- InAlPAs (R3m), on the lattice of InGaPAs: SevenNet-l3i5 (machine-learned potential) (remark: without LO-TO splitting) top optical phonon 349 cm⁻¹
- Ru2Ni2SiGe3 (Pm): PET-OMat-S (machine-learned potential) bulk modulus 164 GPa
- TaMo3S6Se2 (Pm): PBE+D3(BJ) volume 18.2 Å³ per atom
- ordered AlP0.5As0.5 (P3m1): PBEsol volume 21.7 Å³ per atom
- ordered ReSe0.5Te1.5 (P3m1): LDA (remark: doubtful: it includes the strain energy of another functional's geometry) energy of formation 0.15 eV per atom
- La2ScAlO6 (P4/mmm), external pressure of 8 GPa: AM05 mean electron mass 0.52 electron masses
- MoCSi (I4mm), +0.8% equibiaxial strain in (001): PBEsol strain normal to the (001) plane -0.292 %
- Fe (Im-3m), -0.8% equibiaxial strain in (001): PBE density of states within about 0.2 eV of the Fermi level 0.870 states/eV per atom, mean Fermi velocity 4.503 10⁵ m/s, spin polarisation near the Fermi level 44.58 %, largest spin moment on one atom 2.078 μB [experiment: unstrained Fe (bcc, Im-3m): ordered moment = 2.2 μB (for Fe, 0 K, neutron diffraction)]
- 3R-MoSe2, -2% equibiaxial strain in (0001): PBE+D3(BJ) lattice constant a 3.218 Å, lattice constant c 19.22 Å, density 7.338 g/cm³, mean distance to the nearest neighbour 2.516 Å, shortest distance from Se to its first shell of neighbours 2.515 Å, longest distance from Se to its first shell of neighbours 2.517 Å [experiment: unstrained MoSe2 (3-layer polytype, R3m): a = 3.292, c = 19.392 Å (powder); unstrained MoSe2 (hexagonal, P63/mmc): density = 6.9 g/cm³ (298 K)]
- LiMg2Mn3O8 (R3m), external pressure of 5 GPa: PBEsol density of states within about 0.4 eV of the Fermi level 0.209 states/eV per atom, spin polarisation near the Fermi level -91.99 %, largest spin moment on one atom 2.478 μB
- rock-salt YAs (Fm-3m), at 4.5 GPa: PBE volume 23.4 Å³ per atom [experiment: YAs (Fm-3m) at ambient pressure: volume = 24.21 Å³/atom (diffraction)]
- rock-salt BaSe, -0.75% equibiaxial strain in (001): PBE volume 36.6 Å³ per atom [experiment: unstrained BaSe (Fm-3m): volume = 35.94 Å³/atom (diffraction)]
- CSi5 (P3m1): revTPSS volume 16.6 Å³ per atom
- NaCl-type HfC: r2SCAN density of states within about 0.2 eV of the Fermi level 0.121 states/eV per atom
- ordered SnS1.5Se0.5 (P3m1): PBE mean electron mass 0.35 electron masses
- Ga2B3As5 (R3m): HSE06 calculated band gap 0.90 eV
- MgCo3Ni3Sn6 (Cmm2): PBEsol longest distance from Ni to its first shell of neighbours 2.732 Å
- TiV2 (Fd-3m): PBEsol volume 14.4 Å³ per atom
- ordered Ga0.6Al0.4P (R3m): r2SCAN+D4 mean electron mass 0.36 electron masses
- BiSbSeTe2 (C2/m), C2/m site ordering, fraction of unlike pairs = 67%: HSE06@PBE (remark: doubtful: the step to a band edge, which was taken from another method's bands, may not hold here) calculated band gap 0.00 eV
- CuS (Fm-3m): PBE volume 14.7 Å³ per atom [experiment: CuS (P63/mmc): volume = 17.04 Å³/atom (diffraction)]
- Al3PAs2 (I-4m2): PW91 energy of formation -0.57 eV per atom
- InGaPAs (P3m1), under uniaxial strain of +2.25% in the [0001] direction: PBEsol lattice constant a 4.051 Å, lattice constant c 6.855 Å, density 4.951 g/cm³, mean distance to the nearest neighbour 2.447 Å, shortest distance from P to its first shell of neighbours 2.389 Å, longest distance from P to its first shell of neighbours 2.525 Å
- Ti2CN (R-3m), external pressure of 2.5 GPa: PET-OMat-S (machine-learned potential) volume 9.8 Å³ per atom